monoclinic hafnium oxide HfO2 (C2/m), lattice fixed to that of TiO2
functional: r2SCAN
mean distance to the nearest neighbour: 1.899 Å
mean distance from the Hf site to its first shell of neighbours: 1.973 Å

hexagonal rhenium nitride Re3N (P-6m2)
functional: r2SCAN
remark: without LO-TO splitting
highest zone-center phonon frequency: 524 cm⁻¹

infinite-layer SrCuO2 (P4/mmm)
functional: PBEsol
remark: without LO-TO splitting
highest zone-center phonon frequency: 518 cm⁻¹
experiment: SrCuO2 (Cmcm): highest zone-centre phonon 580 cm⁻¹ (single crystal, polarized far-infrared reflectivity fit)

tetragonal AgCaO4Sb (I-4)
functional: vdW-DF-cx
remark: doubtful: it relaxed to a cell whose proportions differ from the given one's by over 8%
formation energy: -1.41 eV per atom

monoclinic BiBrCaS2 (C2/m)
functional: PET-MAD-S 1.6+D3(BJ) (machine-learned potential)
formation energy: -1.54 eV per atom

tetragonal ordered Sr2Sb0.5As0.5 (P4/mmm)
functional: r2SCAN+SOC
formation energy: -1.03 eV per atom

tetragonal Pd-Ag-Ga compound Pd2AgGa (P4/mmm)
functional: r2SCAN
lattice constant a: 2.937 Å
lattice constant c: 7.050 Å
density: 10.66 g/cm³
mean distance to the nearest neighbour: 2.657 Å
mean distance from Pd to its 13 nearest neighbours: 2.820 Å

tetragonal yttrium scandium indium nitride Y2ScInN4 (P4/mmm), (001) in-plane biaxial strain of -0.5%
functional: HSE06
computed smallest direct gap: 0.993 eV
energy relative to the unstrained cell: 0.878 meV/atom
mean in-plane stress, positive in tension: -1.931 GPa

rhombohedral silver erbium telluride AgErTe2 (R-3m)
functional: MACE-MPA-0 (machine-learned potential)
shear modulus (Hill average): 9.33 GPa
Young's modulus (Hill average): 26.13 GPa
elastic constant C11: 75.58 GPa
elastic constant C12: 32.52 GPa
elastic constant C13: 30.76 GPa
elastic constant C33: 56.65 GPa

orthorhombic niobium silicide NbSi2 (Cmcm), (001) in-plane biaxial strain of +1.2%
functional: rVV10
density of states within about 0.2 eV of the Fermi level: 0.443 states/eV per atom
energy relative to the unstrained cell: 3.596 meV/atom
mean in-plane stress, positive in tension: 3.069 GPa

hexagonal La-Pt-Zn compound LaPt2Zn3 (P6/mmm), lattice fixed to that of SrPt2Zn3
functional: LDA
density of states within about 0.2 eV of the Fermi level: 0.497 states/eV per atom

hexagonal Ir-Cu compound IrCu3 (P-6m2)
functional: HSE06
volume: 12.7 Å³ per atom

Ba4Cl3FAt4 (I-42m)
functional: rev-vdW-DF2
mean electron effective mass: 0.46 electron masses

tetragonal Nb-Ni compound NbNi4 (I4/m)
functional: SCAN+rVV10
computed band gap: 0.00 eV

tetragonal zirconium germanide Zr2Ge (I4/mcm)
functional: PET-OMat-S (machine-learned potential)
formation energy: -0.73 eV per atom

Cs5CuSb2 (R-3m)
functional: PET-OMat-S (machine-learned potential)
elastic constant C44: 1.46 GPa
Poisson's ratio (Hill average): 0.364
longitudinal speed of sound in a polycrystal: 1.978 km/s
transverse speed of sound in a polycrystal: 0.915 km/s
elastic Debye temperature: 85.57 K